First-principles data

GaO (gallium(II) oxide) in No. 139 / PBEsol+D3 / volume: 14 Å³/atom
antiperovskite Sc3InC in Pm-3m / PET-OMAD-S (machine-learned potential) / volume: 18 Å³/atom
IrCsTe$_{2}$ in No. 164 / r2SCAN+D3(BJ)-ATM / volume: 31 Å³/atom
GaGd$_{3}$O$_{6}$ in No. 146 / DFT (r2SCAN) / volume: 14 Å³/atom [lab value: GaGd3O6 (Cmc21): volume 13.90 Å³/atom (293 K, diffraction)]
HgCaO$_{2}$ in No. 166 / DFT (LDA) / volume: 16 Å³/atom
YTeBr in No. 59, biaxial ε$_{∥}$ = +2%, (001) plane / PET-MAD-S 1.6+D3(BJ) (machine-learned potential) / volume: 36 Å³/atom
antiperovskite AlLa$_{3}$C / DFT (r2SCAN) / volume: 28 Å³/atom
1T-palladium diselenide in No. 164, uniaxial strain ∥ [0001]: +1% / hybrid DFT (HSE06) / volume: 20 Å³/atom [lab value: unstrained PdSe2 (Pbca): volume 21.20 Å³/atom (diffraction)]
GaInNa$_{2}$Te$_{4}$ in No. 121 / DFT (LDA) / volume: 34 Å³/atom
Al4SnAs2Se in I-42m / DFT (r2SCAN) (remark: doubtful: two programs disagree under PBEsol) / volume: 25 Å³/atom
CdAs$_{2}$ (cadmium diarsenide) in No. 98 / DFT (r2SCAN) / volume: 25 Å³/atom
Al$_{8}$Rh$_{3}$Ni in No. 221 / DFT (r2SCAN) / volume: 16 Å³/atom